Calculated properties

When a sheet of PbSnO2 is calculated with PBEsol, the unit-cell parameter a is 3.855 Å, the average distance from each atom to its closest neighbor is 2.253 Å, the z_max − z_min of the atomic positions is 2.383 Å, the d_min(O–first shell) is 2.239 Å and the longest O bond length in the first coordination shell is 2.294 Å.
When h-BN in P63/mmc is calculated with PET-OMAD-S (machine-learned potential) (remark: doubtful: it includes the strain energy of another functional's geometry), the formation energy per atom is -1.35 eV/atom. In the lab, BN (P63/mmc) shows a formation enthalpy of -254.4 kJ/mol (hexagonal, 298 K).
When SiO2 in C2221 is calculated with BKS (force field), the cell volume per atom is 14.8 Å³/atom. As measured, SiO2 (C2221) has a volume of 15.08 Å³/atom (diffraction).
We ran AIREBO (force field) on a 2D slab of C (biaxially strained in plane by +1%) and found that its energy difference ΔE with respect to the unstrained lattice is 6.668 meV atom⁻¹ and its average in-plane stress σ_2D (+ tensile, − compressive) is 4.099 N/m.
We ran PBE on PbTiO3 in Amm2 ((100)-plane biaxial strain: -3%, cell clamped out of plane) and found that its average distance from each atom to its closest neighbor is 1.997 Å, its d_min(Pb–first shell) is 2.482 Å and its longest Pb bond length in the first coordination shell is 2.622 Å.
When Mo3TiS8 in P-6m2 is calculated with rev-vdW-DF2, the formation energy per atom is -1.10 eV/atom.
We ran PBEsol on MgAl2ZrO6 in R32 (at 3 GPa) and found that its calculated bandgap is 3.69 eV.
When cubic BaSnO3 in Pm-3m is calculated with PBEsol, the formation energy per atom is -2.26 eV/atom.
When zinc-blende InP in F-43m (-4.5% biaxial strain in the (001) plane) is calculated with HSE06@PBE, the calculated minimum vertical band gap is 1.188 eV. When unstrained InP (cubic, F-43m) is measured, the band gap is 1.34 eV (293 K).
We ran WC on hexagonal Li3P in P63/mmc and found that its Hill-averaged shear modulus G_H is 35.04 GPa, its Hill Young's modulus E_H is 81.56 GPa, its C11 is 102.4 GPa, its C12 is 23.00 GPa and its C13 is 3.26 GPa.
We ran PBE on Ca2Ag3Ga3 in Pm and found that its d_min(Ca–first shell) is 3.155 Å and its longest Ca bond length in the first coordination shell is 3.922 Å.
When GaBP2 in P3m1 is calculated with r²SCAN (remark: without LO-TO splitting), the highest Γ-point phonon frequency is 713 cm-1.
When In2GaAs3 in Imm2 is calculated with PBE, the longest In bond length in the first coordination shell is 2.677 Å.
When Sr2TiSnO6 in Fm-3m is calculated with PBE, the cell volume per atom is 13.1 Å³/atom.
We ran PBEsol on KIn2Ga in F-43m and found that its formation energy per atom is 0.03 eV/atom.
When alumotantite (AlTaO4) is calculated with PBE, the crystallographic density D_x is 7.313 g cm⁻³, the average distance from each atom to its closest neighbor is 1.905 Å, the unit-cell parameter a is 4.511 Å, the b-axis length is 11.39 Å, the c lattice constant is 4.805 Å and the shortest distance between aluminum and a neighbouring atom is 1.894 Å. Experimentally, AlTaO4 (Pbcn) has a density of 7.47 g/cm³ (alumotantite) and a = 4.473, b = 11.308, c = 4.775 Å (diffraction, on the paper's own axes).
We ran r2SCAN+rVV10 on ordered W0.25Mo0.75O3 in Pm (+1.2% (001) biaxial strain) and found that its lowest optical phonon frequency at Γ (imaginary shown as negative) is 49.74 cm-1.
We ran LDA on orthorhombic InS (applied [100]–[001] shear of +4.5%) and found that its energy difference ΔE with respect to the unstrained lattice is 1.877 meV atom⁻¹ and its shear stress is 0.654 GPa.
We ran r²SCAN on hcp Hf and found that its cell volume per atom is 22.2 Å³/atom. As measured, it has a volume of 22.38 Å³/atom (diffraction).
When TlCl in Fm-3m is calculated with r²SCAN, the calculated bandgap is 2.72 eV. When TlCl (CsCl structure, Pm-3m) is measured, the band gap is 3.25 eV (4.2 K, indirect, X6+ to R6-).
When zinc-blende AlP in F-43m (+1.2% uniaxial strain along [110]) is calculated with PET-OMat-S+D3(BJ) (machine-learned potential) (remark: without LO-TO splitting), the highest Γ-point phonon frequency is 441 cm-1. When unstrained AlP (F-43m) is measured, the zone-centre TO phonon is 54.6 meV (300 K).
We ran PBEsol on Sc2In3AlN6 in Pmm2 and found that its calculated bandgap is 0.90 eV.
We ran WC on Sb2O4Se in C2/m (at 6 GPa) and found that its cell volume per atom is 21.0 Å³/atom.
When Eu2OSe in R-3m is calculated with SevenNet-0 (machine-learned potential), the Hill-averaged shear modulus G_H is 21.15 GPa, the Hill Young's modulus E_H is 57.10 GPa, the C11 is 86.15 GPa, the C12 is 63.78 GPa, the C13 is 43.53 GPa and the C33 is 96.69 GPa.